Compound, Symmetry, System, Theory, Remark, Computed band gap [eV], observed
Cr1 O2 S2 Ta1, Cmmm, on the lattice of CrVO2S2, DFT (PBE), -, 0.00, -
ordered Al0.25In0.75P, P-43m, +2% uniaxial strain along [110], optB88-vdW, -, 1.07, "Al0.25In0.75P (alloy, P63mc): band gap 2.05 eV (nanostructure, 300 K, cathodoluminescence)"
Y2Sc3InN6, Cm, -, DFT (LDA), -, 0.38, -
LaAlO3, Imma, at 3 GPa, DFT (PBEsol), -, 3.72, LaAlO3 (perovskite) at ambient pressure: band gap 5.6 eV (d-state bandgap)
O8 Si2 Ta1 Y1, I-4m2, +1.5% shear strain between [001] and [110], HSE06@PBE, -, 5.49, -
Ga1 N1 W3, Pm-3m, on the lattice of Cr3GaN, DFT (PBEsol), -, 0.00, -
Se4 Sn1 V1, -, "sheet, +1% uniaxial strain in its plane, at right angles to a shortest lattice vector", DFT (r2SCAN), -, 0.00, -
O8 Pb1 Si2 Sn1, Imm2, -, HSE06@PBE, -, 3.03, -
anti-Ruddlesden-Popper Sr4Sb2O, I4/mmm, -, HSE06@PBE, -, 1.60, -
Bi1 Sb3 Se1 Te5, Cm, -1.2% biaxial strain in the (100) plane, HSE06@PBE, doubtful: the gap is so narrow that the bands may be crossed or inverted, 0.10, -
ZnGeCl6, -, "sheet, on the lattice of ZnGeBr6", PBE0@PBE, -, 4.37, -
sinoite (disilicon dinitride oxide), -, at 16 GPa, DFT (LDA), -, 5.32, -
Fe2 Pd3 Pt3, Cmmm, at 20 GPa, DFT (LDA), -, 0.00, -
Nb2CoInS2, Pm, +3% biaxial strain in the (001) plane, DFT (LDA), -, 0.00, -
Fe4 Mg1 Ni1 O8, R3m, -0.8% biaxial strain in the (0001) plane, DFT (r2SCAN), not the ground state, 0.64, "Fe4 Mg1 Ni1 O8 (alloy, Fd-3m): band gap 1.85 eV (nanostructure, diffuse reflectance)"
C1 N1 Ti2, R-3m, +1% biaxial strain in the (0001) plane, DFT (r2SCAN), -, 0.00, -
Bi3 In2 Sb1, P-6m2, -, r2SCAN+D3(BJ), -, 0.00, -
Hg2 Mg4 Se3 Te3, P3m1, -, hybrid DFT (HSE06), -, 0.31, -
β-silver(I) telluride, P21/c, -0.75% biaxial strain in the (001) plane, DFT (r2SCAN), -, 0.00, unstrained Ag2Te (P21/c): band gap 0.05 eV
In2 N4 Sc1 Y1, P2/m, +0.5% uniaxial strain along [100], DFT (PBE), -, 1.79, -
Cd5 S3 Se1 Te1, Imm2, -, rev-vdW-DF2, -, 0.38, -
β-chromium heminitride, -, -, DFT (r2SCAN), -, 0.00, "band gap 0 eV (metallic, no gap)"
F1 H1 Mg1, F-43m, -, HSE06@PBE, -, 5.74, -
Al2TaNbO8, P2, -, PBE0@PBE, -, 6.00, -